Nd4InSe3 (space group I4/mmm) by r2SCAN (remark: 4f levels left out) => computed energy band gap 0.00 eV
α-GaGeTe by r2SCAN+D4 => volume 27.8 Å³/atom
cubic perovskite PbHfO3 by HSE06 => computed energy band gap 3.51 eV; vs lab value: PbHfO3 (perovskite, Pbam): band gap = 3.4 eV (optical measurement)
SrCa2F6 (space group I4/mmm) by r2SCAN+rVV10 => magnetization M 0.00 Bohr magnetons per atom
BSe (space group R-3m) by r2SCAN+D4 => ΔEf -0.23 eV/atom
CaPtAl2 (space group Cmcm) by r2SCAN => volume 20.0 Å³/atom
α-ThSi2-type LaGe2 by r2SCAN => volume 24.1 Å³/atom
BiOS (space group I4/mmm) by vdW-DF3-opt2 => ΔEf -0.92 eV/atom
Tb2Zn2Ga3 (space group Cmcm) by r2SCAN => mean formation energy of a set of vacancies 1.68 eV
HfMn2Ga5(1 1 4) (space group I4/mmm) by r2SCAN (remark: on (114), O next to Hf, H to Ga and Hf) => r2SCAN E_act for H2O_ads dissociation 0.84 eV, H2O dissociation barrier starting from the gas-phase molecule at the r2SCAN level 0.07 eV, r2SCAN final-state (FS) energy of H2O split into neighbouring adsorbates -0.95 eV, r2SCAN transition-state energy for H2O dissociation 0.072 eV
Y2Au2Zn15(0001) (space group R-3m) by RPBE (remark: on the YZn3 side of (0001), next to Y and Zn) => RPBE energy barrier for dissociative chemisorption of CO(g) 0.54 eV, dissociation barrier of adsorbed CO (RPBE) 1.18 eV, transition-state energy ETS for dissociative adsorption of CO with the RPBE functional 0.537 eV, dissociative chemisorption energy of CO with fragments on neighbouring sites at the RPBE level -1.06 eV
Ga4SnSb2Se (space group I-4), carriers: holes by HSE06 with spin-orbit coupling where it matters, averaged at 300 K, over all directions => direction-averaged hole mass from HSE06 0.22 m₀
YGaS3(0 1 0) (space group Cmcm) by r2SCAN+rVV10 => valence band maximum below the vacuum level 6.96 eV
Sc5Pt6Cd (space group Immm) by r2SCAN => computed energy band gap 0.00 eV
NbW5 (space group Cmmm), slab: large by RPBE (remark: +2.30 eV on another face) => RPBE adsorption energy of C relative to that of O 2.74 eV
LiAg7Al8S16 (space group I-4) by r2SCAN => mass density 3.68 g/cm³, E_hull (compound itself excluded from the hull) 0 meV/atom, E_coh per atom 4.03 eV/atom
epsilon-W2C by PBEsol => volume 12.3 Å³/atom
Eu2CuH6 (space group I4/mmm) by r2SCAN => bulk modulus K 65 GPa
In2BiTe (space group R-3m) by r2SCAN => volume 30.4 Å³/atom
stannite Cu2HgSnSe4 by r2SCAN+rVV10 => elongation of the equilibrium crystal shape 1, Wulff shape flatness 1.18, area fraction of the dominant facet family in the Wulff shape 31 %, average surface energy of the equilibrium crystal shape 0.50 J m⁻², formation energy at a particle size of 5 nm -0.224 eV/atom, sphericity of the Wulff shape 0.95
Ba5Sb2O2 (space group Pnma) by the study of doping limits (r2SCAN, against HSE06's band edges) => p-type pinning level E_pin − E_VBM 0.43 eV, n-type doping limit below the conduction band minimum -0.16 eV
BaCu4S4 (space group P-3m1) by r2SCANh => computed min. direct gap 0.08 eV, computed band-gap energy (incl. SOC) 0.06 eV, mass density 5.25 g/cm³, E_hull (compound itself excluded from the hull) 142 meV/atom
LaCu5Si3(1 1 3) (space group Cmcm) by r2SCAN (remark: on (113), N next to Cu and La, H to Cu and Si) => r2SCAN final-state (FS) energy of NH3 split into neighbouring adsorbates -0.71 eV
Ga4GeC4 (space group P63mc) by HSE06 => computed min. direct gap 2.38 eV, computed band-gap energy (incl. SOC) 1.50 eV
Bi16Sc15SbO48 (space group R3) by r2SCANh => magnetization M 0.00 Bohr magnetons per atom
Cu2NiO4 (space group C2/c), (001) surface by r2SCAN (remark: may be polar) => surface energy σ 1.10 J m⁻²
CuGe64 (space group R-3m), interstitial O atom (O_i) by r2SCAN => relaxation volume of one O interstitial 10.3 Å³, change in total cell magnetisation on addition of one oxygen atom 0.00 μB
CsTe2O6(10-11) (space group R-3m) by r2SCAN (remark: may be polar) => surface energy σ 0.96 J m⁻²
In2Te (space group P-3m1) by r2SCAN+rVV10 => mass density 6.56 g/cm³, E_hull (compound itself excluded from the hull) 24 meV/atom, E_coh per atom 2.87 eV/atom, Fermi-level density of states 0.32 per eV per atom; vs lab value: In2Te (phase not stated): density = 6.47 g/cm³
KPr2AgS4 (space group Cmcm) by r2SCAN+rVV10 => elastic shear modulus 26 GPa, Young modulus 67 GPa
Li2Mn3I8 (space group R-3m) by r2SCAN+rVV10 => computed min. direct gap 2.58 eV
Li4Ti2V3O10 (space group P-1) by r2SCAN+U => elastic shear modulus 83 GPa, Young modulus 205 GPa